Calculated properties

PBEsol predicts that K2AlO2F in P-3m1 (constrained to the K2RhO2F lattice) (remark: without LO-TO splitting) has a highest zone-center phonon of 580 cm-1.
r2SCAN+D3(BJ)-ATM predicts that Ag2SnTeO6 in R3 has a volume of 13.7 Å³/atom.
DD-r2SCANH+SOC predicts that LaYO3 in P-6m2 has a calculated smallest direct gap of 4.890 eV.
PBEsol predicts that NaAsSe2 in R3m has a volume of 22.9 Å³/atom. Experiment gives NaAsSe2 (Pc) a volume of 25.47 Å³/atom (100 K, diffraction).
MS1 gives NiAs-type AlAs in P63/mmc a volume of 18.1 Å³/atom. In experiments on AlAs (F-43m), the volume is 22.67 Å³/atom (diffraction).
r2SCAN0+SOC gives RbPtO6Cl in P312 (-1% strain applied along the [0001] axis) a calculated band gap of 4.37 eV.
r2SCAN+D3(BJ) gives Pt2S3Te in P3m1 (+1.5% biaxial strain in the (0001) plane) a lattice constant a of 3.724 Å, a lattice constant c of 9.949 Å, a density of 8.531 g/cm³, a mean distance to the nearest neighbour of 2.471 Å, a shortest distance from Te to its first shell of neighbours of 2.602 Å and a longest distance from Te to its first shell of neighbours of 2.602 Å.
r²SCAN predicts that CdGa4Bi4O in R3m (remark: without LO-TO splitting) has a highest zone-center phonon of 590 cm-1.
GW (G0W0 from r2SCAN) predicts that BaZnOTe in P63mc has a calculated smallest direct gap of 3.345 eV.
optB88-vdW predicts that NbSi2C3 in P3m1 has a volume of 11.9 Å³/atom.
HSE06 predicts that Ir2GeSb in Pmc21 has a calculated band gap of 0.00 eV.
PBEsol predicts that KRbLaYTe4 in P2/m (-0.8% (001) biaxial strain) has a volume of 36.7 Å³/atom.
PBEsol predicts that InBF4 in I-42m has an elastic constant C13 of 11.64 GPa, an elastic constant C33 of 37.99 GPa, an elastic constant C44 of 0.36 GPa and a Poisson's ratio (Hill average) of 0.423.
PBEsol gives bromellite (BeO) (+2% strain applied along the [1-100] axis) a volume of 6.9 Å³/atom. Experimentally, unstrained BeO (P63mc) has a volume of 6.90 Å³/atom (diffraction).
MACE-MPA-0 (machine-learned potential) gives BaCuIn3 in I-4m2 a volume of 27.7 Å³/atom.
optB86b-vdW predicts that W8NbMo in P-1 has a formation energy of -0.02 eV/atom.